Calculated properties

| formula | space group | system | functional | result | observed |
|---|---|---|---|---|---|
| monoclinic SiO₂ | P2₁/c, #14 | -1.5% biaxial strain in the (100) plane | PBEsol | atomic volume 16 Å³/atom | unstrained SiO2 (P3221): volume = 13.03 Å³/atom (diffraction) |
| KLaSSe | R3m | - | MACE-MPA-0 (machine-learned potential) | formation energy per atom -1.9 eV/atom | - |